{"compound": "Li₄Ge₂S₅O", "space_group": "Cm", "method": "PBEsol", "calculated minimum vertical band gap [eV]": 0.661}
{"compound": "SnSc₆Te₁₀", "space_group": "R3̄m", "method": "HSEsol", "calculated minimum vertical band gap [eV]": 1.321}
{"compound": "AuCl₃ (gold(III) chloride)", "space_group": "P2₁/c", "method": "HSE06@PBE", "calculated minimum vertical band gap [eV]": 2.560}
{"compound": "C₂ZnN₂", "space_group": "I4̄2d", "system": "at 4 GPa", "method": "sX-LDA", "calculated minimum vertical band gap [eV]": 6.859}
{"compound": "Zr₃GeO₈", "space_group": "I4̄2m", "method": "HSE06", "calculated minimum vertical band gap [eV]": 5.981, "hole effective mass m_h* harmonically averaged over directions [mₑ]": 1.911}
{"compound": "C₄H₂₀B₄Cl₂N₂O₆", "space_group": "P1̄", "system": "at 2 GPa", "method": "HSE06+D3", "calculated minimum vertical band gap [eV]": 5.368}
{"compound": "Zn₃V₂O₈ (zinc orthovanadate)", "space_group": "R3̄m", "system": "(0001) plane strained biaxially by -1%", "method": "HSE06", "calculated minimum vertical band gap [eV]": 4.615, "strain energy per atom [meV/atom]": 1.494, "average in-plane stress (tensile positive) [GPa]": -2.168, "measured": "unstrained Zn3V2O8 (Cmce): band gap 2.96 eV (powder, UV-vis absorption edge with integrating sphere)"}
{"compound": "In4Ga2Se5S", "space_group": "P3m1", "system": "at 4 GPa", "method": "HSE06+D3", "calculated minimum vertical band gap [eV]": 1.341, "hole effective mass m_h* harmonically averaged over directions [mₑ]": 0.258}
{"compound": "Mg2C", "space_group": "Fm-3m", "system": "-2% uniaxial strain along [111]", "method": "SCAN+rVV10", "calculated minimum vertical band gap [eV]": 1.938}
{"compound": "ordered GaSc₀.₅Al₁.₅N₂P", "space_group": "Cm", "method": "N12", "calculated minimum vertical band gap [eV]": 0.168}
{"compound": "Sb₆WO₁₂", "space_group": "R3̄", "method": "HSE06", "calculated minimum vertical band gap [eV]": 3.710}
{"compound": "C₂₂H₁₂S₄", "space_group": "P1̄", "method": "RS-DDH", "calculated minimum vertical band gap [eV]": 3.094}
{"compound": "C₂₂H₈S₆", "space_group": "P1̄", "method": "GW (G0W0@PBE)", "calculated minimum vertical band gap [eV]": 1.992}
{"compound": "cubic LaAlO3", "space_group": "Pm-3m", "system": "+2% biaxial strain in the (001) plane", "method": "GW (G0W0@PBE)", "calculated minimum vertical band gap [eV]": 4.649, "measured": "unstrained LaAlO3 (perovskite, R-3c): band gap 5.6 eV"}
{"compound": "4H-zinc selenide", "system": "initial symmetry P63mc, configuration 2", "method": "RS-DDH", "calculated minimum vertical band gap [eV]": 2.527, "measured": "ZnSe (F-43m): band gap 2.7 eV (bulk)"}
{"compound": "C7H7NO3S", "space_group": "P-1", "method": "r2SCAN+D4", "calculated minimum vertical band gap [eV]": 2.022}